As measured, NaTl (Fd-3m) has a volume of 25.97 Å³/atom (diffraction). With GGA-PBE, we obtain for NaTl (P4/mmm) (Pm-3m order) a volume of 28.5 Å³ per atom.
With PET-OMat-S+D3(BJ) (machine-learned potential), we obtain for GaAlSb2 (P3m1) (+1% uniaxial strain along [1-100]) a volume of 29.2 Å³ per atom.
Experimentally, CdS (F-43m) has a volume of 24.81 Å³/atom (diffraction). With GGA-PBEsol, we obtain for zinc-blende cadmium monosulfide (F-43m, No. 216) a volume of 24.8 Å³ per atom.
With CHGNet 0.3.0 (machine-learned potential), we obtain for MgZn (P63/mmc) a volume of 18.3 Å³ per atom.